With DFT (r2SCAN), we obtain for the (201) facet of BaAu3Sb (P4/nmm, no. 129) a work function φ of 3.49 eV.
Calculations on rock-salt TiN (Fm-3m) with DFT (r2SCAN) yield a logarithmic moment ω_log of the Eliashberg spectral function at the r2SCAN level of 33.6 meV, a London magnetic penetration depth of the defect-free crystal from r2SCAN of 33 nm, a clean-limit coherence length (r2SCAN) of 49 nm, a relative spread of the superconducting gap Δk across the Fermi surface in r2SCAN of 36 % and a λep⟨(ħω)²⟩ with the r²SCAN functional of 1271 meV².
With DFT (r2SCAN), we obtain for NiBe4Zn (F-43m, no. 216) a mass density of 5.01 g/cm^3, an energy above the convex hull of competing phases of -3 meV atom⁻¹, a crystal binding energy relative to isolated atoms of 3.79 eV/atom and a DOS at the Fermi level of 0.17 per eV per atom.
With an optimally tuned hybrid (PBE-based, from HSE06's permittivity, with a spin-orbit correction), we obtain for sodium cuprate(III) (C2/m, no. 12) (permittivity: HSE06) a theoretical Eg,dir − Eg,fund (OT hybrid functional) of 0.37 eV.
Calculations on AgMgGaSe3 (Cc) with DFT (r2SCAN) yield a mean atomic volume of 25.4 Å³/atom.
Calculations on C49 hafnium disilicide with DFT (r2SCAN) yield a formation energy per atom of -0.56 eV/atom.
Calculations on BaSn2 (P-3m1) with HSE06 with spin-orbit coupling yield a decrease in the HSE06 bandgap on including SOC of 0.00 eV.
With r2SCAN+rVV10, we obtain for BaAg2SiTe4 (I-42m, no. 121) a mean atomic volume of 31.5 Å³/atom.
With r2SCAN+rVV10, we obtain for Rb2NaTaSe4 (Fddd, no. 70) a formation energy per atom of -1.19 eV/atom.
With hybrid DFT (HSE06), we obtain for Cu4ZrSe4 (P-43m, no. 215) a theoretical electronic band gap of 2.47 eV.
Calculations on the (211) facet of FeB-type manganese monoboride (Pnma, no. 62) with DFT (r2SCAN) yield a work function φ of 4.54 eV.
With r2SCANh, we obtain for CaMoO3 (Pnma, no. 62) a mean atomic volume of 11.8 Å³/atom. When it is measured, the volume is 11.84 Å³/atom (diffraction).
With hybrid DFT (HSE06), we obtain for orthorhombic bismuth(III) sulfide a theoretical minimum direct band gap of 2.00 eV. In experiments on Bi2S3 (Pnma), the smallest direct gap is 1.7 eV (electrodeposited film).
With DFT (r2SCAN), we obtain for the (012) facet of Hf2GaSi (P21/m, no. 11) a work function φ of 4.40 eV.
With r2SCAN+rVV10, we obtain for SrMg5P4 (P-3m1, no. 164) a mass density of 2.62 g/cm^3, an energy above the convex hull of competing phases of 20 meV atom⁻¹ and a crystal binding energy relative to isolated atoms of 3.48 eV/atom.
With DFT (r2SCAN), we obtain for Ta2Ni3Ga (P63/mmc, no. 194) a bulk modulus of 220 GPa.
With PBEsol+DMFT at 600 K with a fixed double counting, paramagnetic, we obtain for spinel iron chromium sulfide a largest equal-time local moment ⟨m_z²⟩^(1/2) from dynamical mean-field theory (DMFT) of 3.33 Bohr magnetons and a long-time local moment from DMFT of 3.19 Bohr magnetons.
Calculations on Fe3Ni12Ge (P4/mmm) with DFT (r2SCAN) (remark: the magnetic order is undecided) yield a largest site-resolved magnetic moment of 3.22 Bohr magnetons, a magnetization of 1.13 T, an abs((N_↑ − N_↓)/(N_↑ + N_↓)) at EF of 54 % and an energetic preference for ferromagnetism over the lowest-lying alternative ordering of 3 meV per magnetic atom.
Calculations on LiMnFeO4 (Imma) (transition: Curie) with HSE06 fit to orders yield a mean-field estimate of the Curie point from Jij fitted to HSE06 spin-configuration energies of 127 K, a paramagnetic Curie temperature θp by energy-mapping analysis with HSE06 of -110 K, a HSE06 spin-wave bandwidth from exchange constants fitted to magnetic orderings of 35 meV and a Dsw (HSE06 energy mapping) of 30 meV Å².
Calculations on the (110) surface of B2 RuGa (Pm-3m) with DFT (r2SCAN) yield a γ_surf of 1.89 J/m2.
With DFT (r2SCAN), we obtain for the (121) facet of orthorhombic calcium titanium oxide (Pnma, no. 62) a γ_surf of 1.17 J/m2.
With DFT (r2SCAN), we obtain for NiAs-type MnSe (P63/mmc) a mean atomic volume of 19.7 Å³/atom. Experiment gives MnSe (P63mc) a volume of 24.70 Å³/atom (diffraction).
Calculations on Zr3Cu3O (Fd-3m) with DFT (r2SCAN) yield a magnetization M of 0.00 μ_B/atom.
With DFT (r2SCAN), we obtain for Sr2GaNbO6 (I4/m, no. 87) a mean atomic volume of 12.3 Å³/atom.
With r2SCAN+rVV10, we obtain for Sr6Sn2NF (Fm-3m) a rigidity modulus of 35.2 GPa and a Young's modulus E of 83 GPa.
Calculations on Ba3VO6 (P-1, no. 2) with DFT (r2SCAN) yield a bulk modulus of 57 GPa.
With DFT (r2SCAN), we obtain for the (20-21) facet of ordered Zr0.25Ti0.75 (P63/mmc, no. 194) a work function φ of 3.86 eV.
With hybrid DFT (HSE06), we obtain for MoSi2-type OsAl2 a theoretical electronic band gap of 0.99 eV.
Calculations on SrBiFeTiO6 (Pc, no. 7) with r2SCAN+U yield a mass density of 6.73 g/cm^3 and an energy above the convex hull of competing phases of 20 meV atom⁻¹.
With DFT (r2SCAN), we obtain for Mg5CdO6 (C2/m, no. 12) a mean atomic volume of 10.0 Å³/atom.
With DFT (r2SCAN), we obtain for the (121) facet of Y6Ni2Rh (Immm, no. 71) (no spin) a γ_surf of 1.17 J/m2.
With the RPA on the volume (on r2SCAN's orbitals), we obtain for SrYRh4 (F-43m) a RPA atomic volume of 18.27 Å³/atom.